Simulation summary

MoP (Pnma, orthorhombic)
functional: MACE-MPA-0 (machine-learned potential)
bulk modulus: 231 GPa
lab value: MoP (WC-type hexagonal, P-6m2): bulk modulus 213 GPa (powder, 300 K, high-pressure synchrotron XRD)